[r²SCAN] ScZrN (space group I41md): volume per atom = 16.2 A^3/atom
[r²SCAN] calcium metagermanate (space group R-3c): calculated smallest direct gap = 2.83 eV
[r²SCAN] NaLiSnTeO6 (space group R3): effective mass of electrons = 0.46 m_0
[r²SCAN+rVV10] Ag3TeI (space group Pmmn): volume per atom = 26.3 A^3/atom
[r²SCAN+rVV10] alpha-ZrNCl (space group Pmmn): volume per atom = 19.6 A^3/atom; vs measured: ZrNCl (R-3m): volume = 17.29 Å³/atom (diffraction)
[r²SCAN] PbBeGeO4 (space group R3): total magnetic moment per atom = 0.00 Bohr magnetons per atom
[HSE] strontium zirconium titanium oxide (Sr2ZrTiO6) (space group P4/mmm): calculated smallest direct gap = 3.72 eV
[HSE] Nb3SbS6 (space group P-62m): calculated electronic band gap = 0.00 eV
[r²SCAN] Rb-K-Ag-Bi compound RbK2Ag3Bi2 (space group R-3m): mass density = 5.72 g/cc, E_hull (compound itself excluded from the hull) = -12 meV atom⁻¹, energy of cohesion = 2.30 eV per atom
[r²SCAN] Hf-Fe-Ru compound HfFeRu2 (space group Fm-3m): volume per atom = 15.0 A^3/atom
[LDA] vanadium rhodium hydride (V3RhH) (space group P4_2/mmc): total magnetic moment per atom = 0.00 Bohr magnetons per atom
[r²SCAN] lutetium boride (Lu2B) (space group P-3m1): width of the energy window where the principal components of Re ε differ in sign = 0.00 eV, CIELAB chroma C*ab = 8, L* = 75, a* = 4, b* = 7, lowest of the three principal plasma energies = 1.58 eV